Calculated properties

crystal, symmetry, method, remark, result, lab value
MoNaFr2F6, Fm-3m, r2SCAN+U, -, magnetic polarization J 0.19 T, -
Mg2PbRb3Cl9, P-3m1, r2SCAN+rVV10, -, energy above the hull (EAH) 37 meV/atom; cohesive energy 3.51 eV atom⁻¹; mass density 3.31 g/cc; spin-orbit-corrected formation energy per atom -2.088 eV atom⁻¹, -
Sn8Ni3Mg4, P-4m2, r²SCAN, -, theoretical Eg 0.00 eV, -
Al6CoLa, P4/mmm, r²SCAN, -, La 5d projected DOS at the Fermi level (states/eV per La atom) 0.42; La 4f projected DOS at the Fermi level (states/eV per La atom) 0.10; Co 3d projected DOS at the Fermi level (states/eV per Co atom) 0.74; Al 3p projected DOS at the Fermi level (states/eV per Al atom) 0.27, -
FeBa2Se3, Pnma, r2SCAN+rVV10, -, 5p-projected electron count per Ba site in the occupied bands 6.0; Ba 5p-band center vs. VBM (occupied states) -13.29 eV; 3d-projected electron count per Fe site in the occupied bands 6.4; Fe 3d-band center vs. VBM (occupied states) -3.23 eV; 4p-projected electron count per Se site in the occupied bands 5.3; Se 4p-band center vs. VBM (occupied states) -2.72 eV, -
SrCu2Al, P63/mmc, r²SCAN, -, L* (CIELAB colour) 84; a* value -4; CIELAB yellow-blue coordinate b* 7; C* 8, -
Pd5LaSi2, Immm, r²SCAN, -, lanthanum electric field gradient (Vzz) -5.60 ×10²¹ V/m²; asymmetry parameter of the electric field gradient at La 0.35; magnitude of the La quadrupole coupling constant 27.9 MHz; highest nuclear quadrupole resonance frequency of lanthanum 5.91 MHz; silicon electric field gradient (Vzz) 2.98 ×10²¹ V/m²; asymmetry parameter of the electric field gradient at Si 0.25, -
Al5Ag7Ca, Imm2, r²SCAN, -, Bader volume averaged over Ca sites 13.8 Å3; Bader volume averaged over Ag sites 21.7 Å3; Bader volume averaged over Al sites 12.7 Å3, -
CuYSi3, P2/m, r²SCAN, -, nearest-neighbour bond length d(Cu–Si) 2.30 Å; nearest-neighbour spacing d(Si–Si) 2.33 Å; nearest-neighbour bond length d(Y–Si) 2.97 Å, -
MnCaSrS3, Pnma, HSE, -, "theoretical smallest direct band-gap energy Eg,dir 3.08 eV", -
Ba2VB2O6, C2/m, r2SCAN+U, -, average QTAIM charge of Ba 1.60 e; average QTAIM charge of V 1.57 e; average QTAIM charge of B 2.39 e; average QTAIM charge of O -1.59 e, -
MnYSrSe4, P21/m, r2SCAN+rVV10, -, shear modulus of elasticity 16.1 GPa; Young modulus 43.4 GPa; Poisson's ratio 0.35; mass density 5.17 g/cc; bulk modulus under hydrostatic loading 47.3 GPa; universal elastic anisotropy index 4.8, -
Pr(NO3)3·6H2O, P-1, r2SCAN+rVV10, -, 2p-projected electron count per O site in the occupied bands 4.7; O 2p-band center vs. VBM (occupied states) -3.20 eV, -
SrO, P63/mmc, r²SCAN, -, shear modulus of elasticity 52.5 GPa; Young modulus 132 GPa; Poisson's ratio 0.26; mass density 5.03 g/cc; bulk modulus under hydrostatic loading 92.1 GPa; universal elastic anisotropy index 0.12, "SrO (Fm-3m): Poisson's ratio = 0.235 (isotropic average of measured elastic constants); SrO (cubic, Fm-3m): Young's modulus = 143 GPa (polycrystal, 293 K); SrO (rock salt, Fm-3m): shear modulus = 59.1 GPa (single crystal, 298 K, Hill average from single-crystal constants, ultrasonic pulse), bulk modulus = 91.21 GPa (single crystal, 298 K, adiabatic, ultrasonic pulse); SrO (rock-salt, Fm-3m): density = 5.1 g/cm³"
BiSrF5, Pbcm, r2SCAN shifted to the HSE06 gap + SOC, -, zero-frequency electronic refractive index 1.64; ion-clamped dielectric constant 2.70; refractive index at a wavelength of 589 nm 1.66; birefringence Δn at long wavelengths 0.043; birefringence Δn at 589 nm 0.046; Abbe number (νd) 46, -
In5Zn2Sr, Immm, r²SCAN, -, formation enthalpy -0.20 eV atom⁻¹, -
Ni3Sn2VP6O24, R3, HSE, -, "theoretical smallest direct band-gap energy Eg,dir 2.69 eV; theoretical band gap in the presence of spin-orbit coupling 2.56 eV", -
TaRb3Cl2F6, C2/m, HSE, -, theoretical Eg 4.96 eV, -
Ir8ZrY3, R3m, r²SCAN, -, 4d-projected electron count per Y site in the occupied bands 2.2; Y 4d-band center vs. EF (occupied states) -3.09 eV; 4d-projected electron count per Zr site in the occupied bands 2.9; Zr 4d-band center vs. EF (occupied states) -2.80 eV; 5d-projected electron count per Ir site in the occupied bands 7.9; Ir 5d-band center vs. EF (occupied states) -3.25 eV, -
AlZnAg2, Cm, r²SCAN, -, average QTAIM charge of Ag -0.49 e; average QTAIM charge of Zn 0.08 e; average QTAIM charge of Al 0.91 e, -
RuCoCrGe, F-43m, r²SCAN, "metallic, and in good metals electrons carry most of the heat", bulk modulus divided by modulus of rigidity 3.18; longitudinal wave velocity 5.83 km s⁻¹; speed of sound (transverse waves) 2.74 km s⁻¹; average elastic wave velocity vm 3.09 km s⁻¹; TD 396 K; minimum lattice thermal conductivity 1.2 W/m-K, -
ScZr3Rh12, P4/mmm, r²SCAN, -, shear modulus of elasticity 112 GPa; Young modulus 287 GPa; Poisson's ratio 0.29; mass density 10.7 g/cc; bulk modulus under hydrostatic loading 223 GPa; universal elastic anisotropy index 0.51, -
ZnRhMg, Amm2, r²SCAN, -, 4d-projected electron count per Rh site in the occupied bands 8.9; Rh 4d-band center vs. EF (occupied states) -2.14 eV; 3d-projected electron count per Zn site in the occupied bands 10; Zn 3d-band center vs. EF (occupied states) -7.23 eV, -
SnNb4C2S, P-6m2, r²SCAN, -, theoretical Eg 0.00 eV, -
RhScLa2O6, P21/c, GW (G0W0@r2SCAN), -, theoretical Eg 3.57 eV, -
RbHg2InBr8, P-1, r2SCAN+rVV10, -, "theoretical smallest direct band-gap energy Eg,dir 2.39 eV; theoretical band gap in the presence of spin-orbit coupling 2.22 eV", -
Pb3Pd5, C2/c, r²SCAN, -, Pd 4d projected DOS at the Fermi level (states/eV per Pd atom) 0.40; Pb 6s projected DOS at the Fermi level (states/eV per Pb atom) 0.11; Pb 6p projected DOS at the Fermi level (states/eV per Pb atom) 0.55, -
Cs(C2HO4)(C2H2O4)·2H2O, P-1, r2SCAN+rVV10, -, E(VB) − E(VB−1) 0.00 eV, -
ThSi2, P6/mmm, r²SCAN, -, reflectivity (450 nm) 62 %; reflectivity (550 nm) 63 %; reflectivity (633 nm) 66 %; reflectivity (650 nm) 66 %, -
Ni12La, I4/mmm, r²SCAN, -, "ωp 3.46 eV; rms electron group velocity at EF 2.29 ×10⁵ m/s; interconnect figure of merit ρλ 14.4 ×10⁻¹⁶ Ω m²; smallest intraband plasma frequency 3.29 eV; ωp,max 3.78 eV; ρλ along the most favorable axis 12.7 ×10⁻¹⁶ Ω m²", -
NiCO3, R-3c, r2SCAN+U, -, electron density-of-states effective mass 16 m0; effective density of states at the conduction band edge at room temperature 1.5e+21 cm⁻³; energy of the next same-spin conduction band above the lowest conduction band 0.12 eV; hole effective mass mh* 3.8 m0; hole DOS effective mass 9.8 m0; effective DOS Nv (T = 300 K) 7.7e+20 cm⁻³, -
Sn4RhY2, Amm2, r²SCAN, -, rhodium electric field gradient (Vzz) -0.95 ×10²¹ V/m²; asymmetry parameter of the electric field gradient at Rh 0.95, -